| compound | space group | case | functional | remark | result | measured |
|---|---|---|---|---|---|---|
| Tl2SnI6 | Fm-3m | - | WC | doubtful: it includes the strain energy of another functional's geometry | ΔE$_{f}$ -0.58 eV per atom | - |
| C$_{10}$H$_{14}$O$_{4}$Pt | #2 | at a pressure of 4 GPa | rVV10 | doubtful: the cell isn't fully relaxed | hole effective mass (harmonic mean over directions) 1.481 m0 | - |
| Hf2VS4Se2 | Cm | - | r²SCAN+D3(BJ) | doubtful: it includes the strain energy of another functional's geometry | ΔE$_{f}$ -1.46 eV per atom | - |
| YAgAl | Pnma | - | HSE12s | - | cell volume per atom 21.7 Å^3/atom | - |
| Rh3Zn2In | P4/mmm | - | HSE06 hybrid DFT | - | ΔE$_{f}$ -0.60 eV per atom | - |
| W$_{2}$GePt$_{3}$ | #8 | - | DFT (PBEsol) | - | ΔE$_{f}$ -0.13 eV per atom | - |
| Ag$_{2}$ZnGeTe$_{4}$ | #121 | - | r2SCAN meta-GGA | - | density of states within about 0.2 eV of the Fermi energy 0.060 states/eV per atom | - |
| Sc4PtNi2Ga | R-3m | - | vdW-DF2 | - | density of states within about 0.2 eV of the Fermi energy 0.704 states/eV per atom | - |
| zirconium molybdenum silicide (ZrMoSi) | #62 | - | PET-OMat-S (machine-learned potential) | - | ΔE$_{f}$ -0.72 eV per atom | - |
| Ti3Co3RuAl | C2221 | +2.25% shear strain between [100] and [010] | r2SCAN meta-GGA | - | magnetic moment 0.25 μ_B/atom | - |
| Sc6CuAuAl4 | I4/mmm | - | DFT (PBEsol) | - | ΔE$_{f}$ -0.49 eV per atom | - |
| ordered In$_{0.5}$Ga$_{0.5}$P$_{0.25}$Sb$_{0.75}$ | #166 | - | DFT (PBEsol) | - | ΔE$_{f}$ 0.00 eV per atom | - |
| sodium silver hafnium telluride (NaAg$_{3}$HfTe$_{4}$) | #215 | +2.4% strain along the [001] axis, no transverse cell relaxation | DFT (PBEsol) | - | computed smallest direct gap 1.958 eV | - |
| lanthanum rhodium telluride (La$_{3}$RhTe$_{2}$) | #139 | - | HSE06 hybrid DFT | - | ΔE$_{f}$ -1.47 eV per atom | - |
| K4NiPdS4 | C2/m | -3.6% biaxial strain in the (001) plane, other dimensions held | r2SCAN meta-GGA | - | ΔE vs. the undeformed cell 17.71 meV per atom; average in-plane normal stress (+ tensile, − compressive) -3.536 GPa | - |
| lithium titanium iridium silicide (LiTiIrSi) | #216 | - | DFT (PBEsol) | - | electron effective mass m* 0.68 m0 | - |
| ordered Sn$_{0.5}$Si$_{0.5}$C | #160 | - | r²SCAN+rVV10 | - | computed E$_{gap}$ 0.00 eV | - |
| Fe-Co-Ga compound FeCoGa | #107 | - | SevenNet-0 (machine-learned potential) | doubtful: it relaxed to a cell whose proportions differ from the given one's by over 8% | lowest zone-center optical phonon frequency (negative if imaginary) 152.8 cm-1 | - |
| LaTeSe2O | P4/nmm | +2.25% isotropic strain within the (001) plane | MACE-MPA-0 (machine-learned potential) | - | cell volume per atom 24.7 Å^3/atom | - |
| Ag-In compound Ag$_{13}$In$_{3}$ | #38 | under uniaxial strain of -1% in the [100] direction | r²SCAN+SOC | - | density of states within about 0.4 eV of the Fermi energy 0.286 states/eV per atom | - |
| SC16 GaAs | Pa-3 | - | DFT-LDA | - | cell volume per atom 20.4 Å^3/atom | GaAs (F-43m): volume 22.59 Å³/atom (diffraction) |
| Li4MgP2 | R-3m | - | MACE-MPA-0 (machine-learned potential) | - | ΔE$_{f}$ -0.56 eV per atom | - |
| Lu$_{3}$O$_{4}$I | #123 | in the Lu$_{3}$O$_{4}$At lattice | PET-MAD-S 1.6 (machine-learned potential) | - | arithmetic mean of the Voigt and Reuss shear moduli 31.59 GPa; polycrystalline Young's modulus (Hill) 80.60 GPa; elastic constant C$_{11}$ 191.5 GPa; elastic constant C$_{12}$ 59.51 GPa; elastic constant C$_{13}$ 3.47 GPa; elastic constant C$_{33}$ 86.64 GPa | - |
| Co-Pt-Al compound Co$_{3}$PtAl$_{2}$ | #8 | - | HISS | - | density of states within about 0.2 eV of the Fermi energy 0.237 states/eV per atom; electron spin polarization in an energy window around E$_{F}$ -5.50 %; largest on-site spin moment 1.925 μ_B | - |